Experiment gives MgO (Fm-3m) a band gap of 7.8 eV. When hexagonal MgO [P6_3mc] is calculated with r2SCAN meta-GGA, the computed Eg is 4.32 eV.

When Y4AsBiSb2 [Cmmm] (-1.2% biaxial strain in the (001) plane) is calculated with DFT (PBEsol), the computed Eg is 0.00 eV.

When WRuAg2 [Ama2] is calculated with DFT (PBEsol), the computed Eg is 0.00 eV.

When trigonal GeSi3 [P3m1] (under biaxial strain of -2.4% in the (0001) plane) is calculated with HSE06 hybrid DFT, the computed Eg is 0.87 eV.

We ran HSE06+D3(BJ) on rhombohedral In2Ga2S3Se [R3m] and found that its computed Eg is 1.69 eV.

When trigonal Co2Zn2Si [P-3m1] (cell parameters taken from Co2Al2Si) is calculated with HISS, the computed Eg is 0.00 eV.

When cubic LiPbSb [F-43m] is calculated with HSE06 hybrid DFT, the computed Eg is 0.00 eV.

When orthorhombic Al5P3O3 [Pmm2] is calculated with SCAN, the computed Eg is 1.10 eV.

We ran HSE06 hybrid DFT on tetragonal Cd3Mn2SeTe4 [I-4m2] (cell parameters taken from Cd3Zn2SeTe4) and found that its computed Eg is 1.62 eV.

When cubic Pd3In [Pm-3m] ([001] axis strained uniaxially by -1%) is calculated with TPSS, the computed Eg is 0.00 eV.

When rhombohedral TiTeHI [R3m] (cell parameters taken from TiSeHI) is calculated with PBE0, the computed Eg is 2.03 eV.

In experiments on unstrained WO3 (P21/c), the band gap is 2.76 eV. We ran TASK on ReO3-type WO3 (under biaxial strain of +3.6% in the (111) plane, other dimensions fixed) and found that its computed Eg is 1.18 eV.

We ran HSE06 hybrid DFT on orthorhombic Ga4PAs2Sb [Amm2] and found that its computed Eg is 0.52 eV.

When monoclinic YInGe2O7 [C2] is calculated with HSE06 hybrid DFT, the computed Eg is 4.76 eV.

When triclinic SrHfSe3 [P-1] (cell parameters taken from BaHfSe3) is calculated with DD-r2SCANH, the computed Eg is 1.50 eV.

When InAlPAs [R3m] (at 1 GPa) is calculated with TPSSh, the computed Eg is 2.02 eV.

When In4Ga3P3As4 [R3m] (+3% uniaxial strain along [0001], other dimensions held) is calculated with DFT-LDA, the computed Eg is 0.00 eV.

When Ga0.5In0.5Sb (alloy, F-43m) is measured, the band gap is 0.43 eV. When rhombohedral InGaSb2 [R3m] is calculated with HISS (remark: doubtful), the computed Eg is 0.55 eV.

We ran rVV10 on monoclinic LuSnO2 [C2/m] and found that its computed Eg is 0.00 eV.

When tetragonal La4Ga2N [I4/mmm] is calculated with HSE06 hybrid DFT, the computed Eg is 0.00 eV.

We ran HSE12s on trigonal Pt3Ag2Cu [P-3m1] ([11-20] axis strained uniaxially by +1%) and found that its computed Eg is 0.00 eV.

When monoclinic Cs2HgPo2 [C2/m] (+1.5% [001] uniaxial strain, lateral dimensions fixed) is calculated with B1WC, the computed Eg is 1.58 eV.

When tetragonal ScSi2TaO8 [I-4m2] is calculated with evGW0@PBEsol, the computed Eg is 5.97 eV.

When tetragonal ZrRuRh2B [P4/mmm] is calculated with HSE06 hybrid DFT, the computed Eg is 0.00 eV.

When cubic RhCd [P2_13] is calculated with HSE03, the computed Eg is 0.00 eV.

In the lab, Al0.75Ga0.25N (alloy, wurtzite, P63mc) shows a band gap of 5.25 eV (film, 300 K, deep-UV photoluminescence). We ran RS-DDH on rhombohedral GaAl3N4 [R3m] (under biaxial strain of +1% in the (0001) plane) and found that its computed Eg is 4.76 eV.

When B2NP [Pmn21] (at 12 GPa) is calculated with PBE0, the computed Eg is 1.75 eV.

We ran HSE12s on hexagonal YHI2 [P6_3/mmc] and found that its computed Eg is 3.56 eV.

When monoclinic La4Pt [P2/m] is calculated with HISS (remark: doubtful: it relaxed to a cell whose proportions differ from the given one's by over 8%), the computed Eg is 0.00 eV.

When tetragonal Ti3BC3 [P4/mmm] (cell parameters taken from Sc3BC3) is calculated with r2SCAN meta-GGA, the computed Eg is 0.00 eV.

We ran r2SCAN meta-GGA on orthorhombic VPd [Pmma] and found that its computed Eg is 0.00 eV.

We ran DFT (PBEsol) on monoclinic SrCaPbSnO6 [Pc] and found that its computed Eg is 1.42 eV.